{"formula": "B2 AlRu", "sg": "Pm3̄m, No. 221", "case": "uniaxially strained by -1% along [111]", "xc": "SevenNet-l3i5 (machine-learned potential)", "frequency of the lowest Γ-point optical mode (negative values denote imaginary frequencies) [cm^-1]": 230.3}
{"formula": "zinc-blende BN", "case": "biaxial ε∥ = +1%, (001) plane", "measured": "unstrained BN (F-43m): electronic permittivity = 4.5", "xc": "PBE+D4", "frequency of the lowest Γ-point optical mode (negative values denote imaginary frequencies) [cm^-1]": 1024, "average ε∞": 4.616}
{"formula": "BaSrTi2O6", "sg": "Fm-3m", "case": "+3% uniaxial strain along [111]", "xc": "CHGNet 0.3.0 (machine-learned potential)", "frequency of the lowest Γ-point optical mode (negative values denote imaginary frequencies) [cm^-1]": -216.8}
{"formula": "HfSSe", "sg": "P3m1", "case": "+2% biaxial strain in the (0001) plane", "xc": "PBE+D3(BJ)", "frequency of the lowest Γ-point optical mode (negative values denote imaginary frequencies) [cm^-1]": 107.1}